Formula; Space group; Case; experimental value; Method; Remark; Highest zone-center phonon [cm-1]
trigonal NbZrC; #156; -; -; SevenNet-l3i5 (machine-learned potential); without LO-TO splitting; 522
CuInSe2; P-4m2; -; CuInSe2 (I-42d): highest zone-centre phonon = 212 cm⁻¹ (unpolarised far-infrared reflectivity); r²SCAN; without LO-TO splitting; 209
hexagonal chromium monoantimonide (CrSb); #194; fixed TiSb cell; -; PBEsol; without LO-TO splitting; 207
InNa2AgO2; I4mm; -; -; PBE+D3; without LO-TO splitting; 504
cubic Pd2AuAg; #225; -; -; LDA; without LO-TO splitting; 192
1T-HfS2; P-3m1; -1.5% biaxial strain in the (0001) plane, other dimensions held; unstrained HfS2 (P-3m1): highest zone-centre phonon = 338 cm⁻¹ (Raman at room temperature); PBE+D3(BJ); without LO-TO splitting; 343
tetragonal ZnIn2SiO6; #87; -; -; MACE-MPA-0 (machine-learned potential); without LO-TO splitting; 867
tetragonal Na2TiMoO6; #123; -; -; PBE; without LO-TO splitting; 770